DFT results

## PtCu (#221)
PBEsol results
E_f: -0.09 eV per atom

## Zr₂GeC MAX phase (#194), +0.75% equibiaxial strain in (0001)
PBEsol results
mean atomic volume: 16.3 Å³ per atom

## UCu2Si2 (I4/mmm)
HSE06 results
calculated bandgap: 0.00 eV
lab value: band gap 0 eV (a metal, no gap)

## LiTaO3 (Pm-3m)
HSE06 results
K0: 219 GPa
lab value: LiTaO3 (trigonal, R3c): bulk modulus 126.36 GPa (298 K, adiabatic, Hill average of single-crystal elastic constants)

## C₆BrI₂N₃O₆ (#5)
LDA results
calculated Eg (direct): 1.681 eV

## MnCo₅Tl₆ (#65), +1% equibiaxial strain in (001)
MACE-MPA-0 (machine-learned potential) results
mean atomic volume: 17.4 Å³ per atom

## SrMg₂Hg₆ (#71), +3.6% equibiaxial strain in (001)
PBEsol results
density of states within about 0.2 eV of the Fermi energy: 0.359 states/eV per atom
mean in-plane stress σ∥ (positive = tensile): 1.518 GPa

## NaN₃ (#12)
PET-OMat-S (machine-learned potential) results
mean atomic volume: 15.1 Å³ per atom

## C2H6N10S2 (P-1), -1% biaxial strain in the (001) plane
r²SCAN+D4 results
calculated Eg (direct): 2.638 eV

## Zn₂SiO₄ (#122)
PBEsol results
mean atomic volume: 11.4 Å³ per atom
lab value: Zn2SiO4 (R-3): volume 12.42 Å³/atom (diffraction)

## A15 Zr₃Sn (#223)
r²SCAN-L results
mean atomic volume: 22.4 Å³ per atom
lab value: volume 22.31 Å³/atom (diffraction)

## C₂₃H₁₁F₅O₂S₂ (#2)
PET-OMat-S+D3(BJ) (machine-learned potential) results
remark: doubtful: the cell isn't fully relaxed
mean atomic volume: 10.7 Å³ per atom
lab value: volume 11.21 Å³/atom (293 K, diffraction)

## Li₂NiBr₅ (#8), +1.6% equibiaxial strain in (010)
r2SCAN results
largest atomic spin magnetic moment: 0.748 μ_B

## ordered InAs₀.₅P₀.₅ (#123), under +0.75% shear between [001] and [110]
r2SCAN results
remark: doubtful: the k-mesh, or the interpolation on it, may be too coarse
strain energy Es: 0.048 meV per atom
shear stress τ: 0.137 GPa

## Zr₂TiS₂Se₄ (#156), +1% equibiaxial strain in (0001)
r²SCAN+D3(BJ) results
lattice strain perpendicular to the (0001) planes: -0.474 %

## RuRh2Al3 (P4/mmm)
r2SCAN results
mean atomic volume: 13.2 Å³ per atom

## KAlTe₂ (#15)
AM05 results
calculated Eg (direct): 2.371 eV

## Rb₂VBr₅ (#107)
PBEsol+SOC results
largest atomic spin magnetic moment: 1.886 μ_B
largest orbital moment magnitude on any atom: 0.180 μ_B

## ordered Cs₂NaSb₀.₅P₀.₅ (#187)
PBEsol results
mh* (harmonic average over directions): 2.374 m₀
isotropic shear modulus μ (Hill approximation): 7.14 GPa
modulus of elasticity (Hill average): 18.05 GPa
C11: 24.85 GPa
C12: 11.32 GPa

## ZnV₂O₆ (#38)
r2SCAN results
remark: doubtful
mh* (harmonic average over directions): 1.740 m₀

## DySnO (P4/nmm)
HSE12s results
remark: not the ground state
calculated bandgap: 0.00 eV

## ZnAlSbSe (#160)
r2SCAN results
mean atomic volume: 26.2 Å³ per atom

## BiTl₂FeO₆ (#146)
r2SCAN results
remark: not the ground state
E_f: -1.04 eV per atom

## Zr₂WTi₂C₅ (#160), R3m site ordering, fraction of unlike pairs = 12%
PET-MAD-S 1.6 (machine-learned potential) results
isotropic shear modulus μ (Hill approximation): 165.9 GPa
modulus of elasticity (Hill average): 404.6 GPa
maximum phonon frequency at Γ (simulation cell): 707.4 cm⁻¹
relative energy vs. the R3̄m ordering with 0% heteroatomic pairs: 2.890 meV per atom
Hill-averaged Poisson ratio: 0.220
speed of sound (longitudinal, polycrystalline): 7.768 km/s